[r2SCAN-L] In6N3PAs2 (P3m1), P3m1-ordered, unlike-pair fraction 17%: electronic density of states near the Fermi level (within about 0.4 eV) = 0.111 states/eV per atom
[DFT-PBEsol] AgInSn (F-43m): volume per atom = 25 A^3/atom
[hybrid DFT (HSE06)] ordered MgAs0.5P3.5 (P1): computed band gap = 1.1 eV
[rVV10] NaLiNb2S4 (P-3m1): minimum optical phonon frequency ω_min at the Γ point (imaginary modes negative) = 55.10 cm-1
[HSEsol] CoAl2SO8 (Cmmm): computed band gap = 1.6 eV
[vdW-DF2] FeCu7 (Fm-3m) (remark: not the ground state; doubtful: it includes the strain energy of another functional's geometry): E_f = 0.2 eV atom⁻¹
[hybrid DFT (HSE06)] IrCuAl2 (Cmme): E_f = -0.8 eV atom⁻¹
[hybrid DFT (HSE06)] Zr2Mn6B (Fm-3m), parallel (FM) spin order: total magnetic moment per atom = 1.9 μ_B/atom
[r2SCAN+D3(BJ)] Ta2WZrSe8 (P-6m2): calculated density = 7.782 g/cm³, mean NN distance = 2.603 Å, a-axis lattice constant = 3.468 Å, lattice constant c = 26.00 Å, average Zr-site bond length (6 nearest neighbors) = 2.650 Å
[DFT (LDA)] ScHfIrCo (F-43m), -1% biaxial strain in the (110) plane: electronic density of states near the Fermi level (within about 0.2 eV) = 0.763 states/eV per atom, Fermi-surface average of v_F = 3.817 10⁵ m/s, spin polarisation in the vicinity of the Fermi level = -5.79 %, maximum site-projected spin moment = 0.228 μB, energy difference ΔE with respect to the unstrained lattice = 2.662 meV per atom, mean in-plane normal stress in the tension-positive convention = -2.584 GPa
[DFT-PBEsol] orthorhombic tungsten phosphide, +5.4% shear, axes [001] and [100]: electronic density of states near the Fermi level (within about 0.2 eV) = 0.414 states/eV per atom, energy difference ΔE with respect to the unstrained lattice = 24.36 meV per atom, shear stress τ = 9.865 GPa
[DFT (r2SCAN)] CaMgW4O10 (Amm2), with the lattice vectors of CaMgV4O10: electronic density of states near the Fermi level (within about 0.4 eV) = 0.258 states/eV per atom
[PET-OMat-S (machine-learned potential)] NdCuSi (P4/nmm): volume per atom = 20 A^3/atom [experiment: NdCuSi (P63/mmc): volume = 20.01 Å³/atom (diffraction)]
[SevenNet-0 (machine-learned potential)] Ti5C2N3 (Immm), (001) in-plane biaxial strain of +3%: energy difference ΔE with respect to the unstrained lattice = 27.51 meV per atom, mean in-plane normal stress in the tension-positive convention = 14.34 GPa
[TM] IrSb (F-43m): computed band gap = 0.0 eV
[rVV10] MnC18N5H16O4 (P-1), uniaxial strain ε = +4.5% along [001]: volume per atom = 10 A^3/atom [experiment: unstrained MnC18N5H16O4 (P-1): volume = 9.96 Å³/atom (296 K, diffraction)]
[hybrid DFT (HSE06)] Ru2Cu3PtAl6 (P4/mmm): E_f = -0.7 eV atom⁻¹
[DFT-PBEsol] ilmenite-type zinc metasilicate (R-3): stiffness matrix element C33 = 310.7 GPa, stiffness matrix element C44 = 27.59 GPa, ν_VRH = 0.349, v_L (polycrystal) = 7.575 km/s, shear sound speed (polycrystalline) = 3.646 km/s, θ_D^el = 586.0 K
[MACE-MPA-0 (machine-learned potential)] Ni4Cu5Sn3 (P3m1): stiffness matrix element C11 = 203.2 GPa, stiffness matrix element C12 = 108.8 GPa, stiffness matrix element C13 = 78.65 GPa, stiffness matrix element C33 = 235.4 GPa, stiffness matrix element C44 = 19.47 GPa
[DFT-PBEsol] PbSiGe2 (Pmm2): θ_D^el = 248.7 K
[hybrid DFT (HSE06)] GaAl4As2Sb3 (I-4m2): computed band gap = 1.6 eV
[r2SCAN+D3(BJ)] CH7N7O4 (Pc), (001) in-plane biaxial strain of -0.75%: energy difference ΔE with respect to the unstrained lattice = 0.045 meV per atom, mean in-plane normal stress in the tension-positive convention = -0.121 GPa
[PET-OMat-S (machine-learned potential)] Ta4Nb2C3 (P3m1): Hill-averaged shear modulus G_H = 105.0 GPa, isotropic Young's modulus in the Voigt–Reuss–Hill (VRH) scheme = 272.5 GPa, stiffness matrix element C11 = 409.7 GPa, stiffness matrix element C12 = 116.2 GPa, stiffness matrix element C13 = 135.6 GPa, stiffness matrix element C33 = 431.9 GPa
[DFT-PBEsol] RbPH (P1): θ_D^el = 137.1 K
[mBEEF] SrRuFeO6 (P-31c), (0001) in-plane biaxial strain of -3%: computed band gap = 0.2 eV
[PET-OMat-S (machine-learned potential)] TaCo2Al5 (I4/mmm): Hill-averaged shear modulus G_H = 93.36 GPa, isotropic Young's modulus in the Voigt–Reuss–Hill (VRH) scheme = 229.4 GPa, stiffness matrix element C11 = 259.1 GPa, stiffness matrix element C12 = 81.44 GPa, stiffness matrix element C13 = 91.82 GPa, stiffness matrix element C33 = 220.2 GPa
[DFT (LDA)] CaCo2Sn2 (I4/mmm): electronic density of states near the Fermi level (within about 0.2 eV) = 0.662 states/eV per atom
[DFT-PBEsol] ordered PuAs0.75P0.25 (Pm-3m), (001) in-plane biaxial strain of +1%: electronic density of states near the Fermi level (within about 0.2 eV) = 3.617 states/eV per atom, spin polarisation in the vicinity of the Fermi level = 97.89 %, maximum site-projected spin moment = 4.643 μB, energy difference ΔE with respect to the unstrained lattice = 3.715 meV per atom, mean in-plane normal stress in the tension-positive convention = 2.308 GPa
[PBEsol+SOC] GdOH (R-3m), (0001) in-plane biaxial strain of +3%: hole effective mass (harmonic mean over directions) = 0.768 m_0, maximum site-projected spin moment = 6.736 μB, largest orbital moment magnitude on any atom = 0.019 μB
[GLLB-SC] Zn4SeTe2S (Cm): hole effective mass (harmonic mean over directions) = 0.316 m_0
[CHGNet 0.3.0 (machine-learned potential)] CuIr7 (Fm-3m), -3% biaxial strain in the (001) plane: volume per atom = 14 A^3/atom
[CHGNet 0.3.0 (machine-learned potential)] TiAlB4 (P6/mmm), (11-20) in-plane biaxial strain of -3%: energy difference ΔE with respect to the unstrained lattice = 11.43 meV per atom, mean in-plane normal stress in the tension-positive convention = -7.780 GPa